1. Cu7Si in Fm-3m, +1% uniaxial strain parallel to [110]: PET-OMAD-S (machine-learned potential) (remark: without LO-TO splitting) highest-frequency Γ mode without LO–TO splitting 277 1/cm
2. Ti2MoAlN2 in Imm2, pressure: 12 GPa: HISS average DOS within approximately ±0.2 eV of the Fermi level 0.454 states/eV per atom
3. PdAuNiSn2 in P3m1, ε_biax = -0.5% in the (10-10) plane: HSE06 average DOS within approximately ±0.2 eV of the Fermi level 0.273 states/eV per atom, strain-induced change in total energy 0.432 meV atom⁻¹, half-trace of the in-plane stress tensor (compression negative) -0.705 GPa
4. ZrPtCu2 in P4/mmm: r²SCAN lowest optical-branch frequency at the BZ center (negative for an imaginary mode) 78.25 1/cm
5. Ti4AlSb in P-1: HISS average DOS within approximately ±0.4 eV of the Fermi level 0.558 states/eV per atom
6. Nb5Cr in Cmmm: LDA average DOS within approximately ±0.2 eV of the Fermi level 1.244 states/eV per atom
7. eta-Ti3N2 in R-3m, pressure: 20 GPa: HSE06 V/N 10.2 Å³ per atom
8. Al4NPBi2 in Pm: rSCAN average DOS within approximately ±0.2 eV of the Fermi level 0.194 states/eV per atom
9. Mg2ScWS5O in P1: PBEsol V/N 18.0 Å³ per atom
10. ilmenite-type ZnSnO3 in R-3: TASK calculated energy band gap 3.13 eV; vs measured: band gap 3.7 eV (powder, optical absorption)
11. Eu4PtPd in C2/m: HSE06 calculated energy band gap 0.00 eV
12. ZrNb5 in Cmmm, pressure: 7.5 GPa: HISS V/N 18.0 Å³ per atom
13. IrPdCuAl in F-43m, ε = +1% along [110], all other strain components zero: PBEsol average DOS within approximately ±0.2 eV of the Fermi level 0.381 states/eV per atom, average Fermi velocity 5.363 10⁵ m/s, strain-induced change in total energy 1.429 meV atom⁻¹, stress along the uniaxial loading direction (positive for tension) 3.401 GPa
14. Sc3InGa2N6 in Pmmm: PET-MAD-S 1.6 (machine-learned potential) formation energy -1.11 eV per atom
15. Sr2Cu2MgO2Se2 in I4/mmm: MN15 calculated minimum direct energy gap 4.117 eV
16. TaRhCo4 in F-43m: PBEsol unit-cell parameter a 6.586 Å, crystallographic density Dx 12.08 g/cm^3, mean nearest-neighbour (NN) spacing 2.455 Å
17. rhombohedral lanthanum aluminium oxide: r²SCAN unit-cell parameter a 5.368 Å, unit-cell edge length c 13.11 Å, crystallographic density Dx 6.513 g/cm^3, mean nearest-neighbour (NN) spacing 2.027 Å, minimum first-shell coordination distance d_min of O 1.903 Å, first-shell O bond distance (max.) 1.903 Å; vs measured: a = 3.793 Å (perovskite, pseudocubic lattice parameter), density 6.51 g/cm³ (pseudocubic perovskite, single crystal, 298 K)
18. WRh3 in Pm-3m: HSE06 calculated energy band gap 0.00 eV
19. PdNb2S4Se2 in C2/m, ε = +1% along [010], all other strain components zero: OFR2 average DOS within approximately ±0.2 eV of the Fermi level 0.174 states/eV per atom
20. Cu3Ga2Al in P4/mmm: r²SCAN V/N 13.3 Å³ per atom
21. YSc2InN in P4/mmm: HSE12 lowest optical-branch frequency at the BZ center (negative for an imaginary mode) 115.0 1/cm
22. AlGa3N3As in Cm, cell parameters taken from AlGa3N3P: PBEsol (remark: without LO-TO splitting) highest-frequency Γ mode without LO–TO splitting 624 1/cm
23. AgAu3In8 in Pm-3m: OFR2 average DOS within approximately ±0.4 eV of the Fermi level 0.338 states/eV per atom
24. CaYIr4 in F-43m, +3% biaxial strain in the (001) plane: r²SCAN calculated energy band gap 0.00 eV